Computed values

potassium hexaboride (KB6) (Pm-3m) by HSEsol -> computed band gap 0.00 eV
cesium tin(IV) iodide (Cs2SnI6) (Fm-3m) by HSE06 hybrid DFT -> computed band gap 1.17 eV
tetragonal strontium molybdate by r²SCAN0 -> computed band gap 6.52 eV
double perovskite barium zinc tungstate by r²SCAN0 -> computed band gap 5.65 eV
spinel Sn3N4 (Fd-3m), on the r2SCAN structure by PBE0 -> computed band gap 2.29 eV; vs experiment: band gap 1.55 eV (γ, spinel)
Eu2ZnGe2OS6 (P-421m) by PBE0 -> computed band gap 2.69 eV; vs experiment: band gap 2.35 eV (powder, diffuse reflectance)
KEuSiS4 (P21) by HSE06+D3 -> computed band gap 1.09 eV; vs experiment: band gap 1.72 eV
antimonselite (antimony selenide), lattice parameters and atomic positions from r2SCAN+rVV10 by DD-r²SCANH with spin-orbit coupling -> computed band gap 1.28 eV; vs experiment: band gap 1.2 eV (orthorhombic)
scheelite-type BaWO4 (I41/a), on the r2SCAN structure by mBJ -> computed band gap 5.75 eV
Na2Ti3O7 (P21/m) by r²SCANh -> computed band gap 4.53 eV; vs experiment: optical gap 3.7 eV (pristine, undoped, UV-vis diffuse reflectance)
zinc-blende GaP (F-43m) by r²SCAN0 -> computed band gap 3.05 eV; vs experiment: band gap 2.25 eV (zincblende, indirect)
PbFeO(BO3) (Pnma) by DFT (PBEsol) -> computed band gap 0.23 eV
orthorhombic potassium thioantimonate by BLYP -> computed band gap 1.93 eV
orthorhombic silicon diselenide, lattice parameters and atomic positions from r2SCAN+rVV10 by an optimally tuned hybrid with spin-orbit coupling -> computed band gap 3.43 eV; vs experiment: SiSe2 (phase not stated): band gap 2.4 eV
Ba2CuTeO6 (C2/m) by optB88-vdW -> computed band gap 0.70 eV
zero-dimensional perovskite tetracesium lead hexabromide, lattice parameters and atomic positions from r2SCAN+rVV10 by an optimally tuned hybrid with spin-orbit coupling -> computed band gap 5.41 eV; vs experiment: optical gap 3.9 eV (Pb2+ A-band transition energy)